Simulation summary

C11H21AuCl4N2 (Cmc21) by HSE06 hybrid DFT => calculated bandgap energy 2.41 eV
La6CO5 (C2/m) by HSE06 hybrid DFT => calculated bandgap energy 0.00 eV
YFeNi4 (P-6m2) by r2SCAN meta-GGA => calculated bandgap energy 0.00 eV
Sr2PdPt3Sb4 (P-4m2) by r2SCAN meta-GGA => calculated bandgap energy 0.00 eV
AgSbSe (Pnma) by HSE06 hybrid DFT => calculated bandgap energy 0.61 eV
C11H10BrF3N2O3S (P-1) by HSE06 hybrid DFT => calculated bandgap energy 5.04 eV
MnFeGaO4 (Imma) by HSE06 hybrid DFT => calculated bandgap energy 2.24 eV
Sr2BeReN4 (P21/m) by HSE06 hybrid DFT => calculated bandgap energy 0.00 eV
CsRbTl2Cl4 (P2/m) by HSE06 hybrid DFT => calculated bandgap energy 4.26 eV
ScHf2Ag (Pmma) by r2SCAN meta-GGA => calculated bandgap energy 0.00 eV
BaAtF (P4/nmm) by HSE06 hybrid DFT => calculated bandgap energy 4.58 eV
Ti3Ir2Si3 (Cmcm) by r2SCAN meta-GGA => calculated bandgap energy 0.00 eV
ZrNiPdAl5 (I4mm) by r2SCAN meta-GGA => calculated bandgap energy 0.00 eV
C26H24N2O10S2Zn (P-1) by HSE06 hybrid DFT => calculated bandgap energy 3.56 eV
SrNbO2N (P42/mcm) by HSE06 hybrid DFT => calculated bandgap energy 1.35 eV; vs experiment: SrNbO2N (alloy, I4/mcm): band gap = 1.9 eV (optical absorption edge)
CsNaAgBr3 (P21/m) by HSE06 hybrid DFT => calculated bandgap energy 3.73 eV
Ba6HfO8 (Fm-3m) by HSE06 hybrid DFT => calculated bandgap energy 3.81 eV
Cs2ReF6 (P-3m1) by HSE06 hybrid DFT => calculated bandgap energy 4.16 eV
PbMoCl6 (C2/c) by r²SCAN+U+rVV10 => calculated bandgap energy 1.23 eV
HoNiGe (Pnma) by r2SCAN meta-GGA (remark: 4f levels left out) => calculated bandgap energy 0.00 eV
KYO2 (R-3m) by GW (G0W0 from r²SCAN) => calculated bandgap energy 6.51 eV
LiDyRhSb (F-43m) by HSE06 hybrid DFT (remark: 4f levels left out) => calculated bandgap energy 1.05 eV
PbLaO2(NO3) (Cm) by HSE06 hybrid DFT => calculated bandgap energy 3.35 eV
C2H8Li2N8O8 (C2/c) by HSE06 hybrid DFT => calculated bandgap energy 2.38 eV